Calculated properties

Cu1 La1 S3 Sn1 (space group Ama2)
functional: PET-OMat-S (machine-learned potential)
bulk modulus B: 29 GPa

Br4 F4 K1 Rb3 (space group Amm2)
functional: SevenNet-l3i5 (machine-learned potential)
bulk modulus B: 18 GPa

molybdenum phosphide (space group Pnma)
functional: PET-OMAD-S (machine-learned potential)
bulk modulus B: 202 GPa
lab value: MoP (WC-type hexagonal, P-6m2): bulk modulus = 213 GPa (powder, 300 K, high-pressure synchrotron XRD)

Ga1 In2 Sb3 (space group P3m1)
functional: PBEsol
bulk modulus B: 45 GPa

Ag2 Ca4 Ir3 Rh1 (space group Cm)
functional: PBEsol
bulk modulus B: 95 GPa

V3Co2Ir (space group C2/m)
functional: PBEsol
bulk modulus B: 264 GPa

Au1 Bi1 Rb2 (space group Cmcm)
functional: LDA
bulk modulus B: 21 GPa

Cl2 F2 In1 K1 (space group P4/mmm)
functional: PBEsol
bulk modulus B: 42 GPa

RbCd2BO3Cl2 (space group R32)
functional: HISS
bulk modulus B: 25 GPa

Al1 Na1 Se2 (space group R3m)
functional: PET-OMat-S (machine-learned potential)
bulk modulus B: 46 GPa

P3 Sc4 Se1 (space group I4/mmm)
functional: SevenNet-0 (machine-learned potential)
bulk modulus B: 87 GPa

Ba1 F5 Lu1 (space group P4/mmm)
functional: PBEsol
bulk modulus B: 97 GPa